DFT results

Formula & Symmetry & Case & measured & Method & Result \\
\hline
Cu$_{2}$Si$_{2}$O$_{5}$ & Ccc2 & - & - & r2SCAN+U+rVV10 & enthalpy of formation -2.15 eV per atom \\
(001)-oriented Pt$_{2}$Si surface & I4/mmm & - & - & r2SCAN+rVV10 & surface energy per unit area 1.85 J/m2 \\
(11-22)-oriented VNi$_{2}$Be surface & P6$_{3}$/mmc & spin polarization neglected & - & PBEsol & electron work function 4.66 eV \\
ramsdellite TiO$_{2}$ & - & - & volume = 11.43 Å³/atom (diffraction) & r2SCAN+U & average volume per atom 11.4 Å³ per atom \\
GaOF & Pmmn & - & - & HSE06 & calculated bandgap 5.08 eV \\
2H-VTe$_{2}$ & - & - & - & r2SCAN+rVV10 & shear modulus 20 GPa; elastic modulus (E) 50 GPa \\
MoRe2Al & Fm-3m & (221) surface & - & r2SCAN & electron work function 4.41 eV \\
(334)-oriented Sr$_{3}$Be$_{2}$ZnSi$_{3}$ surface & Cmcm & - & - & r2SCAN & surface energy per unit area 0.97 J/m2 \\